{"formula": "La2Ce4O11", "sg": "C2/m", "xc": "r2SCAN", "incompressibility [GPa]": 154}
{"formula": "lanthanum gold antimonide LaAuSb", "sg": "P6_3/mmc", "xc": "r2SCAN", "incompressibility [GPa]": 71}
{"formula": "Ca3Ge2S2", "sg": "R-3m", "xc": "r2SCAN", "incompressibility [GPa]": 60}
{"formula": "LaSn", "sg": "Pnma", "xc": "r2SCAN", "incompressibility [GPa]": 59}
{"formula": "infinite-layer BaFeO2", "xc": "r²SCAN+U", "incompressibility [GPa]": 107}
{"formula": "Ba-Ga compound Ba5Ga2", "sg": "Ibam", "xc": "PBEsol", "incompressibility [GPa]": 17}
{"formula": "beta′-As2Te3", "xc": "r²SCAN+rVV10", "incompressibility [GPa]": 25, "expt.": "As2Te3 (C2/m): bulk modulus = 24 GPa (powder, high-pressure X-ray diffraction)"}
{"formula": "titanium osmium iridium germanide Ti2OsIr2Ge2", "sg": "F-43m", "xc": "r2SCAN", "incompressibility [GPa]": 224}